Calculated properties

## HfMoWO9 (P4mm, #99)
r²SCAN results
volume per atom: 15 Å3/atom

## ZnHg3SSeTe2 (Fmm2)
Stillinger-Weber (force field) results
volume per atom: 29 Å3/atom

## CaCrF5 (C2/c, #15)
HSE06 results
volume per atom: 14 Å3/atom
experiment: volume = 14.11 Å³/atom (diffraction)

## Ca2GeS4 (Fddd, #70)
PET-OMat-S (machine-learned potential) results
volume per atom: 25 Å3/atom

## Ta4MoVC6 (C2/m)
r²SCAN results
volume per atom: 11 Å3/atom

## Co2PtPd (P4/mmm, #123)
r²SCAN results
volume per atom: 13 Å3/atom

## MgHfAs (Fmmm, #69)
HSE06 results
volume per atom: 20 Å3/atom

## Ni3Fe (P63/mmc)
EAM (force field) results
volume per atom: 10 Å3/atom
experiment: Ni3Fe (Pm-3m): volume = 11.14 Å³/atom (diffraction)

## PtFeO2 (R-3m)
r²SCAN results
volume per atom: 11 Å3/atom

## KCuH2 (I-42d, #122)
HSE06 results
volume per atom: 14 Å3/atom

## FeCoNi2 (P-3m1, #164)
SevenNet-0 (machine-learned potential) results
volume per atom: 11 Å3/atom

## SrAu2AgZn2 (P-3m1, #164)
PBEsol results
volume per atom: 20 Å3/atom

## AgAuSn8 (C222, #21)
r²SCAN results
volume per atom: 26 Å3/atom

## FrK2Au3Bi2 (R-3m, #166)
GAM results
volume per atom: 38 Å3/atom

## NbMoCo2Si2 (Pmn2_1, #31)
HSE06 results
volume per atom: 13 Å3/atom

## Ca4Ir2PdPtN4 (Fmmm, #69)
PBEsol results
volume per atom: 16 Å3/atom

## Co2Cu2In2BiSb (Pm, #6)
HSE06 results
volume per atom: 17 Å3/atom

## HfTi2Mo9 (Immm)
r²SCAN+SOC results
volume per atom: 16 Å3/atom

## HfTiInAl (I4/mmm, #139)
HISS results
volume per atom: 19 Å3/atom

## W2B3 (Imm2, #44)
N12 results
volume per atom: 10 Å3/atom

## InSiTe3 (C2/m, #12)
MACE-MPA-0+D3(BJ) (machine-learned potential) results
volume per atom: 31 Å3/atom

## BaMgS2 (Pmmn, #59)
PBEsol results
volume per atom: 25 Å3/atom

## MgCd2Y3Au2Ag (Amm2, #38)
HSEsol+SOC results
volume per atom: 22 Å3/atom

## TiV2Mn (Immm, #71)
r²SCAN results
volume per atom: 13 Å3/atom